wurtzite cadmium sulfide in P63mc (under uniaxial strain of -0.5% in the [1-100] direction) was studied in DFT (PBEsol), where its cell volume per atom equals 25 Å3/atom. As measured, unstrained CdS (P63mc) has a volume of 25.12 Å³/atom (diffraction).

Within r2SCAN meta-GGA, ordered Sc0.5Ga0.5N in Cm (under uniaxial strain of +2% in the [010] direction) is found to have a cell volume per atom of 13 Å3/atom.